r2SCAN+D3 gives cubic Laves phase lanthanum dialuminide an a of 8.084 Å. When it is measured, a = 8.18 Å (C15 (Cu2Mg type), diffraction).

r2SCAN+rVV10 predicts that orthorhombic zinc germanium nitride in Pna2₁ has a mean atomic volume of 11.3 A^3/atom. Experiment gives it a volume of 11.40 Å³/atom (diffraction).

revTPSS predicts that tolbachite (cupric chloride) (remark: it relaxed far from the starting structure) has an a of 6.988 Å, a b-axis lattice constant of 3.295 Å, a length of lattice vector c of 8.657 Å and a β angle of 121.42 °. When CuCl2 (C2/m) is measured, a = 6.897, b = 3.296, c = 6.816 Å (monoclinic layered, 293 K, x-ray powder diffraction, on the paper's own axes).

revTPSS predicts that orthorhombic Ni₁₂LaB₆ in Cmc2₁ has a magnetic moment per atom of 0.00 μB per atom.

G0W0 from HSE06 gives monoclinic Tl₂TeI₆ in P2₁/c (based on the r²SCAN-rVV10 crystal structure) a computed lowest direct bandgap of 2.68 eV. Measurements on Tl2TeI6 (P21/c) find an optical gap of 1.47 eV (optical).

optB86b-vdW gives cubic barium tin oxide in Pm3̄m a bulk elastic modulus of 146 GPa. In experiments on it, the bulk modulus is 146 GPa (cubic, ceramic).

PBE+D3 predicts that ThSi2-type barium digermanide in I4₁/amd has a formation energy from the elements of -0.56 eV per atom.

MS2 gives cubic HgCr₂S₄ (mercury chromium sulfide) in Fd3̄m a formation energy from the elements of -0.79 eV per atom.

PBE0 predicts that cubic vanadium mononitride has a computed lowest direct bandgap of 2.09 eV.

r2SCAN+D4 gives B19 PdTi a Ti spin moment of 0.70 Bohr magnetons.

GGA-PBE predicts that body-centered cubic molybdenum has a bulk elastic modulus of 262 GPa. As measured, it has a bulk modulus of 272.5 GPa (300 K).

SCAN predicts that cubic Cs₂NaBiCl₆ (cesium sodium bismuth chloride) in Fm3̄m has an a of 10.819 Å. In experiments on it, a = 10.839 Å (cubic double perovskite, single crystal, 300 K, X-ray diffraction).

r2SCAN+rVV10 gives NaCl-type cesium hydride a C33 of 28.9 GPa, a C44 of 4.1 GPa and a C66 of 4.1 GPa.

rVV10 gives rhombohedral Al₂Li₃ in R3̄m an a of 4.449 Å and a length of lattice vector c of 13.991 Å. In experiments on Al2Li3 (R-3m), a = 4.508, c = 14.259 Å.

r2SCAN0 gives tetragonal triuranium silicide a magnetic moment per atom of 0.91 μB per atom.

HSE06 hybrid DFT gives trigonal ZrSeS in P3m1 a computed energy band gap of 1.41 eV. Experiment gives ZrSeS (alloy, P-3m1) a band gap of 1.32 eV (optical absorption).